DFT results

Rb2PtTe2 (space group Immm, No. 71) by r²SCAN (remark: without LO-TO splitting) => highest Γ-point phonon frequency 177 cm-1
TiAu4 (space group I4/m, No. 87), +1.5% uniaxial strain along [100] by MACE-MPA-0 (machine-learned potential) (remark: without LO-TO splitting) => highest Γ-point phonon frequency 178 cm-1
NaMgAsO4 (space group I-4, No. 82), at 5 GPa by GGA-PBEsol (remark: without LO-TO splitting) => highest Γ-point phonon frequency 840 cm-1
YHOSe (space group P21/m, No. 11), -1.5% biaxial strain in the (001) plane by GGA-PBEsol (remark: without LO-TO splitting) => highest Γ-point phonon frequency 3453 cm-1
Sc2CF2 (space group R-3m), +2.25% biaxial strain in the (0001) plane, other dimensions held by PET-MAD-S 1.6+D3(BJ) (machine-learned potential) (remark: without LO-TO splitting) => highest Γ-point phonon frequency 652 cm-1
V3GaO6 (space group R3) by r²SCAN (remark: without LO-TO splitting) => highest Γ-point phonon frequency 637 cm-1
La2Rh2Ag (space group P2/m, No. 10), +2.4% biaxial strain in the (001) plane by GGA-PBEsol (remark: doubtful: it relaxed to a cell whose proportions differ from the given one's by over 8%; without LO-TO splitting) => highest Γ-point phonon frequency 174 cm-1
CrB-type YSi (space group Cmcm, No. 63), +3% biaxial strain in the (100) plane, other dimensions held by HSE (remark: without LO-TO splitting) => highest Γ-point phonon frequency 301 cm-1
Cu2BiAlOSe3 (space group P1, No. 1) by GGA-PBEsol (remark: doubtful: it relaxed to a cell whose proportions differ from the given one's by over 8%; without LO-TO splitting) => highest Γ-point phonon frequency 726 cm-1
CoPdAs (space group F-43m, No. 216) by HSE (remark: doubtful: a missing or small moment may come from starting with too little spin, or none; without LO-TO splitting) => highest Γ-point phonon frequency 239 cm-1
AuIn2Ag2Sb (space group R-3m, No. 166) by GGA-PBEsol (remark: without LO-TO splitting) => highest Γ-point phonon frequency 148 cm-1
TaSi (space group I41md, No. 109) by HISS (remark: without LO-TO splitting) => highest Γ-point phonon frequency 399 cm-1
ZrFe4Au (space group F-43m, No. 216), -1.5% biaxial strain in the (001) plane by r²SCAN (remark: without LO-TO splitting) => highest Γ-point phonon frequency 367 cm-1
Al3BN2P2 (space group P-4m2, No. 115) by BEEF-vdW (remark: without LO-TO splitting) => highest Γ-point phonon frequency 713 cm-1
beta-NiMn, +4.5% uniaxial strain along [001] by BLYP (remark: without LO-TO splitting) => highest Γ-point phonon frequency 215 cm-1
rhombohedral BN by GFN1-xTB (tight binding) (remark: without LO-TO splitting) => highest Γ-point phonon frequency 1255 cm-1; vs lab value: highest zone-centre phonon 1366 cm⁻¹ (rhombohedral, ABC stacking, powder, Raman spectroscopy)
Sr2CdO3 (space group Imm2, No. 44), +0.8% biaxial strain in the (001) plane by HSE (remark: without LO-TO splitting) => highest Γ-point phonon frequency 481 cm-1
CaGeF6 (space group R-3, No. 148), on the lattice of SrGeF6 by GGA-PBEsol (remark: without LO-TO splitting) => highest Γ-point phonon frequency 632 cm-1
MgGa2Se4 (space group P-42m, No. 111) by PET-OMAD-S (machine-learned potential) (remark: without LO-TO splitting) => highest Γ-point phonon frequency 298 cm-1
TaPt (space group P4/mmm, No. 123) by r²SCAN (remark: without LO-TO splitting) => highest Γ-point phonon frequency 161 cm-1
IrCu2Al3 (space group Cmmm, No. 65) by GGA-PBEsol (remark: without LO-TO splitting) => highest Γ-point phonon frequency 352 cm-1
Ca5Se4Te (space group I4/m, No. 87), -1% biaxial strain in the (001) plane by r²SCAN (remark: without LO-TO splitting) => highest Γ-point phonon frequency 229 cm-1
L12 NiAu3 (space group Pm-3m, No. 221) by EAM (force field) (remark: without LO-TO splitting) => highest Γ-point phonon frequency 156 cm-1
Na2ZrBr6 (space group Fm-3m) by PET-OMat-S (machine-learned potential) (remark: without LO-TO splitting) => highest Γ-point phonon frequency 221 cm-1